Computed values

AsGa5NP3 [Imm2] by r2SCAN+D3(BJ) → formation energy -0.4 eV/atom
Au10SnBi [C2], +1.6% uniaxial strain along [100] by GGA-PBE → volume 19 Å³/atom
chalcopyrite copper indium telluride, (100)-plane biaxial strain: +1.5% by GGA-PBEsol → volume 30 Å³/atom [experiment: unstrained CuInTe2 (I-42d): volume 29.33 Å³/atom (diffraction)]
ordered Sc0.5In0.5N [R-3m], (11-20)-plane biaxial strain: +3% by GGA-PBEsol → volume 12 Å³/atom
Al6Co [I4/mmm] by GGA-PBEsol → volume 15 Å³/atom
ordered ZnS0.5Se0.5 [P-4m2], (110)-plane biaxial strain: +0.8% by GGA-PBEsol → calculated band gap 1.3 eV
BaCaO6TaY [F-43m] by GGA-PBE → formation energy -3.1 eV/atom
germanium [C2/m] by GGA-PBEsol → density of states within about 0.4 eV of the Fermi level 0.438 states/eV per atom, energy relative to the diamond structure 251.8 meV/atom
Al2LaO6Sc [P21/c] by GGA-PBEsol → hole mass (harmonic mean over directions) 1.441 m_e
ordered Sn0.5Ge0.5O2, free-standing 2D crystal, uniaxially strained by -1.6% along a shortest lattice vector by PET-MAD-S 1.6 (machine-learned potential) (remark: without LO-TO splitting) → highest zone-center phonon 641 cm-1
B20 cobalt monogermanide by GGA-PBE → volume 12 Å³/atom
Ta4NbMo3C4 [Pm] by r2SCAN+rVV10 → density of states within about 0.4 eV of the Fermi level 0.385 states/eV per atom